Computed values

1. LiCd₅O₃F₅ in R3m, -0.5% biaxial strain in the (0001) plane: SevenNet-l3i5+D3(BJ) (machine-learned potential) average volume per atom 15.2 Å³ per atom
2. CsCl-type TaRu: GGA-PBEsol average volume per atom 15.5 Å³ per atom; vs expt.: volume = 16.19 Å³/atom (diffraction)
3. LaIn2N3 in P-3m1: PET-OMat-S (machine-learned potential) average volume per atom 14.8 Å³ per atom
4. LiC in Immm: PET-OMat-S (machine-learned potential) average volume per atom 11.7 Å³ per atom; vs expt.: volume = 11.99 Å³/atom (diffraction)
5. Zn8S5Se3 in P3m1, +1% uniaxial strain along [1-100]: r²SCAN average volume per atom 20.8 Å³ per atom
6. lithium chloride in P6₃mc: PBE+D3 average volume per atom 20.2 Å³ per atom; vs expt.: LiCl (Fm-3m): volume = 17.00 Å³/atom (diffraction)
7. Al₂CS in R3m: GGA-PBEsol average volume per atom 15.5 Å³ per atom
8. Sr₈VGe₂O₁₄ in C2: PBE+U average volume per atom 15.5 Å³ per atom